Simulation summary

CSiO₄ in I4₁md, #109; r2SCAN0; theoretical smallest direct gap: 8.252 eV
In₄NAs₃ in Pmm2, #25, +2% (010) biaxial strain; DFT (LDA) (remark: doubtful: the average over energy may be far from the value at the Fermi level itself, and can even change the other way); density of states within about 0.2 eV of the Fermi energy: 0.057 states/eV per atom
Mn₃Ge in P6₃/mmc, #194; PET-OMat-S (machine-learned potential); E_f: -0.1 eV/atom
HgTe in F-43m; DFT-r2SCAN; melting point: 813.8 K; vs expt.: melting point 670 °C, or 943 K (coloradoite)
ordered SrZr₀.₅Ti₀.₅O₃ in I4/m, #87; DFT-PBEsol; lattice constant a: 5.618 angstrom; unit cell dimension c: 8.085 angstrom; mass density: 5.340 g/cm^3; mean nearest-neighbor separation: 2.099 angstrom
NiAgIn₄ in I422, #97, +1% (001) biaxial strain; SevenNet-0 (machine-learned potential); volume per atom: 21 A^3/atom
SnSiC2 in P63mc; PBE+D3; elastic stiffness constant C13: 49.57 GPa; elastic stiffness constant C33: 392.4 GPa; elastic stiffness constant C44: 104.1 GPa
In2GaAlO6 in R3; DFT-PBEsol (remark: doubtful: it includes the strain energy of another functional's geometry); E_f: -2.1 eV/atom
ordered InTe₀.₂₅Se₀.₅S₀.₂₅ in P3m1, #156; DFT-r2SCAN; electron effective mass m*: 0.10 m_0
SbFeNi₂O₆ in P2₁/c, #14; PBE+U; E_f: -1.5 eV/atom
YAlO3 in R-3; SevenNet-0 (machine-learned potential); volume per atom: 12 A^3/atom; vs expt.: YAlO3 (P63/mmc): volume 12.34 Å³/atom (diffraction)
BaSnO₂ in P4/nmm, #129, in the unit cell of PbSnO₂; GW (G₀W₀@PBE); theoretical smallest direct gap: 2.223 eV
CsCl-type RuSi in Pm-3m, +3% biaxial strain in the (110) plane; PW91 (remark: doubtful); density of states within about 0.2 eV of the Fermi energy: 0.139 states/eV per atom
Cs₃Cl₂Br in Immm, #71, -3.6% uniaxial strain parallel to [100]; DFT-PBEsol; static dielectric constant: 6
ordered Nb₀.₅Ta₀.₅W in P2/m, #10, -0.8% (001) biaxial strain; PET-OMat-S (machine-learned potential); E_strained − E_unstrained: 1.780 meV atom⁻¹; avg. in-plane stress (+ = tension): -2.139 GPa
Na₃Mn₂F₇ in I4/mmm, #139; PBE+U; E_f: -2.9 eV/atom
tetragonal AgInS₂; DFT (LDA); volume per atom: 23 A^3/atom; vs expt.: volume 24.16 Å³/atom (diffraction)
ordered Si₀.₅Ge₀.₅ in R3̄m, #166, +2% (0001) biaxial strain; DFT-PBE; lattice constant a: 4.046 angstrom; unit cell dimension c: 19.32 angstrom; mass density: 3.663 g/cm^3; mean nearest-neighbor separation: 2.435 angstrom; shortest Si nearest-neighbour distance: 2.435 angstrom; longest Si bond length in the first coordination shell: 2.445 angstrom
CuSn2SbBr8 in P4mm; DFT-PBE; hole effective mass (harmonic mean over directions): 1.268 m_0
AuSbS₂ in P3m1, #156; DFT-PBEsol; theoretical energy band gap: 0.0 eV
ordered In₀.₅Ga₀.₅N in P3m1, #156; HSE03; theoretical energy band gap: 1.3 eV; vs expt.: In0.5Ga0.5N (alloy, wurtzite, P63mc): band gap 1.75 eV (film, 295 K, optical absorption)
CdZnTe2 in P3m1; PBEsol+D3; theoretical energy band gap: 1.1 eV
Co₂PtAl in Pmmm, #47, +1.6% (100) biaxial strain; DFT-PBEsol; theoretical energy band gap: 0.0 eV
ScInSe₂Te in R3m, #160; PBE+D3(BJ); E_f: -0.9 eV/atom
GaAl₂Sb₃ in I4̄m2, #119; HSE06@PBE; theoretical energy band gap: 1.3 eV
InGaAlN₃ in I4mm, #107; DFT-PBE; E_f: -0.2 eV/atom
chalcopyrite ZnGeAs₂ in I4̄2d, #122; DFT-PBE; volume per atom: 23 A^3/atom; vs expt.: volume 22.40 Å³/atom (diffraction)
ordered In₀.₅Ga₀.₅AlO₃ in Cm, #8, -1% uniaxial strain parallel to [100]; DFT-PBE; electron effective mass m*: 0.30 m_0
ordered W₀.₅Mo₀.₅Co₃ in P6̄m2, #187; MS2; magnetic moment per atom: 0.5 μB per atom
Sr₂VRuO₆ in P1̄, #2; PBE+U; volume per atom: 12 A^3/atom
Sn3Si5 in C2/c, -3.6% uniaxial strain along [100]; PBE0@PBE; theoretical smallest direct gap: 1.406 eV
Zr2InB in P63/mmc; MACE-MPA-0 (machine-learned potential); G_H: 44.64 GPa; polycrystalline Young's modulus (Hill): 116.0 GPa; elastic stiffness constant C11: 137.9 GPa; elastic stiffness constant C12: 67.01 GPa; elastic stiffness constant C13: 70.38 GPa; elastic stiffness constant C33: 181.6 GPa